Cu₃Al (P4/mmm, no. 123) by PBE -> length of lattice vector a 3.700 Å, c 3.670 Å
GeSiCSn (Cm, no. 8) by r2SCAN -> density of states N(E) averaged over approximately EF ± 0.4 eV 0.108 states/eV per atom
FePtNi (112̄0) surface (P3m1, no. 156), 5.3 Å thick film by PBEsol -> total magnetic moment per atom 1.31 Bohr magnetons per atom
CdS, (11-20) film, about 8 Å thick by HSE06@PBE -> electron affinity χ 4.11 eV
2H-SiC (P63mc), (10-10) surface, 10.7 Å film, hydrogen-capped by PBEsol -> surface energy referenced to the bulk and molecular H₂ 0.010 J/m^2
Mo₂CoPtSi₈ (P2/m, no. 10) by LDA -> density of states N(E) averaged over approximately EF ± 0.4 eV 0.341 states/eV per atom
ScCdInO4 (R3m) by PBE (remark: without LO-TO splitting) -> maximum zone-center phonon frequency (no LO-TO splitting) 553 cm-1
HfVTi₂Si₈ (Cm, no. 8) by r2SCAN -> E_f -0.46 eV per atom
MnP-type PtSi (100) surface, 5.7 Å thick film by PBE -> ⟨dNN⟩ 2.386 Å, film thickness measured between the outermost atomic centers 4.624 Å, minimum nearest-neighbour distance 2.369 Å
GaAlNP (112̄0) surface (P3m1, no. 156), 3.5 Å thick film by PBE (remark: doubtful: it includes the strain energy of another functional's geometry) -> surface energy 0.36 J/m^2
La₂NiSi₃ (P6̄m2, no. 187) by LDA -> length of lattice vector a 4.025 Å, c 8.510 Å, density ρ 5.852 g/cm3, ⟨dNN⟩ 2.584 Å, minimum nearest-neighbour distance 2.324 Å
Mg3ZnO4 (P4/mmm), (110) surface, 8.5 Å film by HSE06 -> calculated direct gap Eg,dir 4.290 eV
Ru (Fm-3m), neutral N interstitial, 27-atom cell by PBE -> density of states N(E) averaged over approximately EF ± 0.4 eV 0.963 states/eV per atom
Ag₄IBr₃ (Pm3̄m, no. 221) by vdW-DF2 -> cell volume per atom 29.2 Å³ per atom
WMoSe₄ (Pmma, no. 51), two-dimensional structure, thickness 1 layer by PBE+D3(BJ) -> ionization potential 5.17 eV
MgZn₃O₄ (112̄0) surface (R3m, no. 160), 6.5 Å thick film by PBEsol -> ionization potential 5.79 eV
Pt₃Bi₂S₂ (I2₁3, no. 199), Va_{S}[0] center, 28 atoms/cell by PBE -> density of states N(E) averaged over approximately EF ± 0.4 eV 0.308 states/eV per atom
MoW3Se2Te6, sheet by PBEsol (remark: doubtful) -> electron work function 4.50 eV
Li₃Sb (110) surface (Fm3̄m, no. 225), 4.6 Å thick film by HSE06@PBE -> electron affinity χ 2.64 eV; vs experiment: Li3Sb (hexagonal, P63/mmc): electron affinity 2.9 eV (n-type photocathode)
LiZnN (F4̄3m, no. 216) by HSE06@PBE -> calculated Eg 1.92 eV; vs experiment: band gap 1.91 eV (at an unstated temperature)
ZrTi4N5 (Immm) by r2SCAN -> E_f -1.94 eV per atom
Y₂Ni₂Ge (Immm, no. 71) by PBEsol -> cell volume per atom 17.7 Å³ per atom
Sb₄Se₅S (Pmn2₁, no. 31) by r2SCAN+D3(BJ) (remark: doubtful: it includes the strain energy of another functional's geometry) -> E_f -0.29 eV per atom
SrGe₂ (112̄0) surface (P3̄m1, no. 164), 10.3 Å thick film by r2SCAN -> electron work function 3.58 eV
Ni (001) surface, 6.9 Å thick film by PBEsol -> density of states N(E) averaged over approximately EF ± 0.2 eV 1.808 states/eV per atom, spin polarization ratio near the Fermi energy -81.76 %, largest atomic spin magnetic moment 0.708 μB
wolframite-type NiWO₄ by PBEsol -> largest atomic spin magnetic moment 1.506 μB; vs experiment: ordered moment 2.25 μB (for Ni, by neutron diffraction, on a single crystal)
ScSb₃STe₅, two-dimensional structure by r2SCAN (remark: doubtful) -> electron affinity χ 3.96 eV
TiTaSi2 (P-6m2), (010) surface, 8.7 Å film by vdW-DF-cx -> calculated Eg 0.00 eV
Al2PAs (P3m1), (11-20) surface, 7.8 Å film by LDA -> ionization potential 5.86 eV
γ′-Ni₃Al by r2SCAN -> total magnetic moment per atom 0.22 Bohr magnetons per atom; vs experiment: saturation moment per atom 0.0575 μB (L12)
WSnS₂Se₂ (P3m1, no. 156), Va_{S}[0] center (next to 3 W), 24-atom supercell, elemental reference states by revPBE (remark: doubtful: it includes the strain energy of another functional's geometry) -> formation enthalpy 3.41 eV
HfTaCrN₃ (Imm2, no. 44) by PBEsol -> length of lattice vector a 3.067 Å, lattice parameter b 4.373 Å, c 9.175 Å, density ρ 12.24 g/cm3, ⟨dNN⟩ 2.120 Å, minimum nearest-neighbour distance 2.081 Å